First-principles data

Q: What does PET-OMat-S (machine-learned potential) give for Cu₂HgGeS₂Te₂ (C2, No. 5) (+1% (010) biaxial strain)?
A: The V/N is 24.8 Å^3/atom.

Task: estimate the mBEEF result for CdMg4S2Se3 (Imm2).
Answer: V/N 25.2 Å^3/atom

Task: estimate the PET-OMat-S (machine-learned potential) result for CaLu₂Ru (P4/mmm, No. 123).
Answer: V/N 26.6 Å^3/atom

Q: What does OFR2 give for MgTi₅ (P-6m2, No. 187) (P = 10 GPa)?
A: The V/N is 16.2 Å^3/atom.

Q: What does DFT-PBEsol give for CrB₂ (P6₃/mmc, No. 194)?
A: The V/N is 7.7 Å^3/atom.
Experimentally, CrB2 (P6/mmm) has a volume of 7.82 Å³/atom (diffraction).

Q: What does PET-MAD-S 1.6 (machine-learned potential) give for CuPt-ordered Ga2AsSb (R3m)?
A: The V/N is 25.8 Å^3/atom.

Q: What does hybrid DFT (HSE06) give for ZrAuGe₂ (P4/mmm, No. 123)?
A: The V/N is 17.8 Å^3/atom.

Task: estimate the PET-MAD-S 1.6 (machine-learned potential) result for W₅Ti₃ (P-4m2, No. 115).
Answer: V/N 16.2 Å^3/atom

Task: estimate the mBEEF result for L12 FePt3 (Pm-3m) (-1.5% uniaxial strain along [110]) (remark: not the ground state).
Answer: V/N 14.1 Å^3/atom
In the lab, unstrained FePt3 (Pm-3m) shows a volume of 14.42 Å³/atom (diffraction).

Q: What does PET-OMat-S (machine-learned potential) give for Hf₂ZrTiN₂ (Amm2, No. 38)?
A: The V/N is 14.9 Å^3/atom.

Q: What does PET-OMat-S (machine-learned potential) give for Ta₂Pd (I4/mcm, No. 140)?
A: The V/N is 17.5 Å^3/atom.

Q: What does PET-OMat-S (machine-learned potential) give for BaNiCu (P-6m2, No. 187)?
A: The V/N is 23.4 Å^3/atom.